{"compound": "Pd6Sb2Si", "space_group": "P-62m", "method": "HSE06 hybrid DFT", "remark": "doubtful: it includes the strain energy of another functional's geometry", "ΔEf [eV per atom]": -0.73}
{"compound": "Ti4CrPd3", "space_group": "P4/mmm", "system": "(110) surface, 10.3 Å film", "method": "GGA-PBEsol", "mean nearest-neighbour (NN) spacing [angstrom]": 2.601, "distance between the top and bottom atomic planes of the slab [angstrom]": 8.610, "shortest interatomic distance [angstrom]": 2.468}
{"compound": "MoSe3TeW", "space_group": "P-6m2", "system": "neutral Se vacancy (site 1 of 3), 48-atom cell, from the pure elements", "method": "HSE06 hybrid DFT", "remark": "doubtful: it includes the strain energy of another functional's geometry", "E_f [eV]": 3.37}
{"compound": "Mg2TiZr2 (110) surface", "space_group": "I4/mmm", "system": "8.5 Å film", "method": "r2SCAN+D3(BJ)-ATM", "calculated E_gap [eV]": 0.00}
{"compound": "NNbTa (001) surface", "space_group": "P2_1/m", "system": "10.8 Å film", "method": "HSE06 hybrid DFT", "density of electronic states g(E) within roughly 0.2 eV on either side of the Fermi level [states/eV per atom]": 0.478}
{"compound": "CaCu3S3", "space_group": "R-3", "system": "neutral S interstitial, 28-atom cell", "method": "GGA-PBEsol", "density of electronic states g(E) within roughly 0.4 eV on either side of the Fermi level [states/eV per atom]": 0.527}
{"compound": "CaO2", "system": "(001) film, about 14 Å thick", "method": "DFT-LDA", "electron affinity (EA) [eV]": 2.47}
{"compound": "NTaW", "space_group": "P31m", "method": "r2SCAN meta-GGA", "density of electronic states g(E) within roughly 0.4 eV on either side of the Fermi level [states/eV per atom]": 0.434}
{"compound": "AlAs4GaSr3", "space_group": "C2", "method": "GGA-PBEsol", "electron effective mass m* [m₀]": 0.35}
{"compound": "Co6Ge5Mn6W", "space_group": "P-62m", "system": "middle pair", "method": "HSE06 hybrid DFT", "remark": "doubtful: it includes the strain energy of another functional's geometry", "pairwise interaction energy ΔE_int (positive = repulsive) [eV]": 0.021}
{"compound": "lithium hexachloroiridate(IV)", "space_group": "R-3", "method": "r2SCAN meta-GGA", "calculated E_gap [eV]": 0.00}
{"compound": "iron metagermanate clinopyroxene (001) surface", "space_group": "C2/c", "system": "7.5 Å film", "method": "r2SCAN meta-GGA", "remark": "doubtful: the run may have ended in a false, metastable or unconverged electronic or spin state", "density of electronic states g(E) within roughly 0.2 eV on either side of the Fermi level [states/eV per atom]": 0.209, "spin polarization near the Fermi level [%]": -90.60}
{"compound": "CoPt2Ni2", "space_group": "R3m", "system": "neutral Co vacancy, 35-atom cell", "method": "r2SCAN meta-GGA", "average displacement of first-nearest-neighbor atoms away from the defect site [angstrom]": 0.000, "largest displacement of a host atom [angstrom]": 0.089}
{"compound": "Fr2I6InY", "space_group": "Fm-3m", "system": "Br replacing I, 1 in 24", "method": "r2SCAN meta-GGA", "substitutional energy [eV]": -0.53}
{"compound": "D022 niobium trialuminide", "space_group": "I4/mmm", "system": "Au replacing Nb, 1 in 9", "method": "GGA-PBEsol", "density of electronic states g(E) within roughly 0.4 eV on either side of the Fermi level [states/eV per atom]": 0.222}
{"compound": "AgBaPdSr", "space_group": "F-43m", "method": "PET-OMAD-S (machine-learned potential)", "isotropic aggregate VP [km/s]": 2.900, "isotropic aggregate VS [km/s]": 1.504, "Debye temperature derived from elastic moduli [K]": 164.9}
{"compound": "Ni2PtZn3Zr3", "space_group": "P31m", "system": "neutral Ni-on-Zr antisite, 27-atom cell, from the pure elements", "method": "r2SCAN meta-GGA", "E_f [eV]": 2.36}
{"compound": "RuCo3Cu", "space_group": "R3m", "system": "(11-20) surface, 3.8 Å film", "method": "GGA-PBEsol", "density of electronic states g(E) within roughly 0.2 eV on either side of the Fermi level [states/eV per atom]": 1.199, "spin polarization near the Fermi level [%]": -47.25, "maximum atom-resolved spin moment [Bohr magnetons]": 1.906}
{"compound": "tetradymite-type Sb2SeTe2", "space_group": "R-3m", "system": "Ca substituting for Sb, 1 in 14", "method": "HSE06+D3(BJ)", "calculated widest band gap in the vicinity of the Fermi level [eV]": 0.312, "calculated E_gap (HOMO-LUMO) [eV]": 0.000, "experimental value": "undoped Sb2SeTe2 (R-3m): band gap = 0.34 eV (296 K, optical transmission)"}
{"compound": "CrFe2Al", "space_group": "P4/mmm", "system": "(110) surface, 7.8 Å film", "method": "rev-vdW-DF2", "net magnetic moment μ [μB per atom]": 0.00}
{"compound": "CrF5", "space_group": "Pbcm", "system": "Mn substituting for Cr, 1 in 4", "method": "r2SCAN+rVV10", "net spin magnetization integrated over the cell [Bohr magnetons]": 5, "maximum atom-resolved spin moment [Bohr magnetons]": 1.895}
{"compound": "Al4NiRh5 (110) surface", "space_group": "P4/mmm", "system": "4.2 Å film", "method": "GGA-PBEsol", "E_surf [J/m^2]": 2.22}
{"compound": "Bi2SSb2Te5", "space_group": "P-1", "system": "P replacing Sb, 1 in 6", "method": "rVV10", "substitutional energy [eV]": 0.88}
{"compound": "AuCuPt2 (11-20) surface", "space_group": "R-3m", "system": "12.4 Å film", "method": "r2SCAN meta-GGA", "remark": "doubtful", "density of electronic states g(E) within roughly 0.2 eV on either side of the Fermi level [states/eV per atom]": 0.689}
{"compound": "Cu2GeS2Te2Zn", "space_group": "Fmm2", "method": "PET-MAD-S 1.6 (machine-learned potential)", "atomic volume [Å³ per atom]": 22.7}
{"compound": "Sb2Te5", "system": "neutral Sb-on-Te antisite (4-fold site) in a sheet, 35-atom cell", "method": "HISS", "remark": "doubtful", "net spin magnetization integrated over the cell [Bohr magnetons]": 1}
{"compound": "Eu2ZnCu3Ga4", "space_group": "Cm", "method": "r2SCAN meta-GGA", "atomic volume [Å³ per atom]": 18.2}
{"compound": "Cl5Cs2NbO", "space_group": "I4mm", "system": "Br replacing Cl (site 1 of 2), 1 in 20", "method": "HSE06 hybrid DFT", "cell parameter a [angstrom]": 7.285, "c [angstrom]": 10.97, "mean distance between the dopant and the closest atom [angstrom]": 2.852, "relative change in volume per atom [%]": 1.144}
{"compound": "Rb2FeI4", "space_group": "P21", "system": "neutral I vacancy (site 1 of 4), 28-atom cell", "method": "HSE06 hybrid DFT", "calculated E_gap (HOMO-LUMO) [eV]": 0.518, "net spin magnetization integrated over the cell [Bohr magnetons]": 15, "maximum atom-resolved spin moment [Bohr magnetons]": 3.582}
{"compound": "Ge2MnSe4", "space_group": "R-3m", "system": "Al replacing Mn, 1 in 4", "method": "rVV10", "density of electronic states g(E) within roughly 0.4 eV on either side of the Fermi level [states/eV per atom]": 0.342, "spin polarization near the Fermi level [%]": 1.27, "net spin magnetization integrated over the cell [Bohr magnetons]": 8.898, "maximum atom-resolved spin moment [Bohr magnetons]": 3.145}
{"compound": "Pb5SnTe6", "space_group": "C2/m", "method": "GGA-PBEsol", "remark": "doubtful", "electron effective mass m* [m₀]": 0.12}
{"compound": "Nb5Ta6 (001) surface", "space_group": "C2/m", "system": "12.4 Å film", "method": "HSE06 hybrid DFT", "density of electronic states g(E) within roughly 0.2 eV on either side of the Fermi level [states/eV per atom]": 1.046}